Calculated properties

S1 Te1 W1 (space group Pmma), atomically thin sheet, 3L by HSE12 → conduction band minimum below the vacuum level 3.62 eV
Co1 In2 Ni1 Sb2 (11-20) (space group R3m), 8.7 Å thin film by HSE06 → N(E) within ~0.2 eV of EF 0.400 states/eV per atom
Cu8 Mg3 Zr1 (space group P3m1), Zn_Cu defect (site 1 of 4), 1/24 substitution by r²SCAN+rVV10 → N(E) within ~0.4 eV of EF 0.401 states/eV per atom
Ag1 C1 La2 Ru1 (space group P4/mmm), Mg_Ag defect, 1/6 substitution by r²SCAN-L (remark: doubtful: it includes the strain energy of another functional's geometry) → substitution energy 0.41 eV
Mg5 Sr1 Y4 (space group P4/mmm), Hf_Y defect (next to 8 Mg and 6 Y), 1/16 substitution by r2SCAN → lattice parameter along the a axis 3.846 Å, unit-cell edge length c 19.56 Å, average nearest-neighbor distance at the 14-coordinate dopant site 3.429 Å, relative change in volume per atom -1.492 %
Ag1 In3 La3 Rh2 (space group P-62m) by r2SCAN → lattice parameter along the a axis 7.657 Å, unit-cell edge length c 4.247 Å, ρ_calc 8.277 g/cc, average nearest-neighbour interatomic distance 2.963 Å, smallest interatomic separation 2.865 Å
In2AlPAs2 (space group P3m1), neutral P vacancy (next to 3 Al and 1 In), 48-atom cell, from the pure elements by r2SCAN → defect formation enthalpy ΔHf 3.48 eV
Be2Ge2PAs3 (space group C2), B substituting for Ge, 1 in 8 by HSE06 (remark: doubtful: it includes the strain energy of another functional's geometry) → substitution energy 1.34 eV
Se5 Sn6 (space group C2/m) by r2SCAN → ρ_calc 6.078 g/cc, average nearest-neighbour interatomic distance 2.832 Å, lattice parameter along the a axis 7.098 Å, unit cell dimension b 13.20 Å, unit-cell edge length c 7.016 Å, lattice angle β of the conventional cell 113.0 degrees
Cs1 Te3 Y1 Zn1 (space group Cmcm), Ni_Zn defect, 1/6 substitution by r2SCAN → net spin magnetisation per cell 2 μ_B, largest atomic spin magnetic moment 1.323 μ_B
Ag1 In1 Se2 (space group R-3m), Co_In defect, 1/7 substitution by HSE06 → calculated widest gap in the density of states around EF 0.353 eV, calculated HOMO-LUMO gap 0.353 eV; vs measured: undoped Ag1 In1 Se2 (chalcopyrite, I-42d): band gap = 1.22 eV (13 K, optical absorption)
Na2 O4 Rb2 Th1 (space group C2/m), Ba_Na defect, 1/6 substitution by mBEEF (remark: doubtful: it includes the strain energy of another functional's geometry) → substitution energy -0.13 eV
C2 Ga2 Ta1 Ti3 (11-20) (space group P3m1), 4.6 Å thin film by HSE06 (remark: doubtful: it includes the strain energy of another functional's geometry) → surface energy σ 2.70 J/m^2
ScI3 (space group R-3), sheet, 2 layers by r²SCAN+D3(BJ) → valence band maximum below the vacuum level 6.51 eV
Al2 Ca1 Pt1 Zn1 (100) (space group I4mm), 12.4 Å thin film by HSE06 → calculated bandgap 0.00 eV
MnCo4Ga3 (space group R-3m) by OFR2 (remark: doubtful: the average over energy may be far from the value at the Fermi level itself, and can even change the other way) → spin polarisation of the electronic states near the Fermi level 32.37 %
Fe1 Pd8 (space group I4/mmm), v_Pd[0] defect (next to 1 Fe and 11 Pd), 27 atoms per supercell by r2SCAN → N(E) within ~0.4 eV of EF 0.883 states/eV per atom, spin polarisation of the electronic states near the Fermi level -26.42 %, largest atomic spin magnetic moment 3.535 μ_B
In3 Zr5 (space group Cmmm) by HSE06 → N(E) within ~0.4 eV of EF 0.678 states/eV per atom, shear modulus (VRH average) 44.22 GPa, Young's modulus (Voigt–Reuss–Hill average) 115.2 GPa, VRH Poisson's ratio 0.302
Ag1 Bi1 Mg1 (space group F-43m) by HSEsol → calculated bandgap 0.00 eV
Ca1 O6 V2 (space group C2/m), In_V defect, 1/6 substitution by PBEsol → substitution energy 8.35 eV
Sc2Te3 (space group Immm), (010) surface, 14.4 Å film by HSE06 → calculated bandgap 1.09 eV
Hf1 Ni2 Te3 (110) (space group C2/m), 11.2 Å thin film by r2SCAN → surface energy σ 0.50 J/m^2
Ga1 In1 S2 (space group I4/mcm), Si_Ga defect, 1/8 substitution by PBEsol → substitution energy 0.34 eV
Cs4KH5 (space group R-3m), (11-20) surface, 6.5 Å film by HSE06 → slab thickness between the outermost nuclei 4.440 Å, smallest interatomic separation 2.763 Å
BaPt2GeBi (space group P21/m) by SCAN+rVV10 (remark: doubtful: it includes the strain energy of another functional's geometry) → E_form -0.81 eV atom⁻¹
Pb2 S2 Sn1 Te1 (space group P-3m1), Sn_Pb[0] defect, 24-atom host supercell, chemical potentials taken from the elemental phases by PBEsol → defect formation enthalpy ΔHf 0.09 eV
Cl1 Fe1 O2 Sr1 (100) (space group C2/m), 9.5 Å thin film by HSE06 (remark: not the ground state) → largest atomic spin magnetic moment 4.046 μ_B
Ti4 Zr1 (space group I4/m) by PET-MAD-S 1.6 (machine-learned potential) → elastic constant C44 40.25 GPa, VRH Poisson's ratio 0.404, longitudinal wave velocity of the polycrystalline aggregate 4.477 km/s, shear sound speed (polycrystalline) 1.796 km/s, Debye temperature (elastic) 227.4 K
K2 Pd1 S2 (010) (space group Cmc2_1), 5.7 Å thin film by HSE06 → average nearest-neighbour interatomic distance 2.709 Å, slab thickness between the outermost nuclei 4.870 Å, smallest interatomic separation 2.372 Å
Ag1 Ni5 Te8 (space group I-4m2), v_Ni[0] defect (4-fold site), 28-atom host supercell, chemical potentials taken from the elemental phases by r2SCAN → defect formation enthalpy ΔHf 0.13 eV
Au1 Nb4 (001) (space group C2/m), 21.7 Å thin film by PBEsol → N(E) within ~0.2 eV of EF 0.919 states/eV per atom
Sc1 Zr8 (001) (space group I4/mmm), 4.4 Å thin film by PBEsol → work function 3.94 eV